{"compound": "Ag₃Zn", "space_group": "Pm3̄m", "method": "r2SCAN", "volume [Å^3/atom]": 16.5}
{"compound": "La₂CoSi", "space_group": "R3m", "method": "r2SCAN+rVV10", "volume [Å^3/atom]": 27.0}
{"compound": "LiMgBeInTe₄", "space_group": "I4̄", "method": "r2SCAN+rVV10", "volume [Å^3/atom]": 29.8}
{"compound": "Hf4Ta3CuC8", "space_group": "R-3m", "system": "no spin", "method": "r2SCAN", "volume [Å^3/atom]": 11.7}
{"compound": "CeMo₆Se₆S₂", "space_group": "R3̄", "method": "PBEsol", "volume [Å^3/atom]": 19.3}
{"compound": "Rb₂Sc₉Te₁₂", "space_group": "P3̄1m", "method": "r2SCAN", "volume [Å^3/atom]": 31.3}
{"compound": "Ni₆Sn₂C", "space_group": "Fm3̄m", "method": "PBEsol", "volume [Å^3/atom]": 11.8}
{"compound": "fluorite-type PtAl₂", "space_group": "Fm3̄m", "method": "r2SCAN", "volume [Å^3/atom]": 17.1, "measured": "volume = 17.20 Å³/atom (diffraction)"}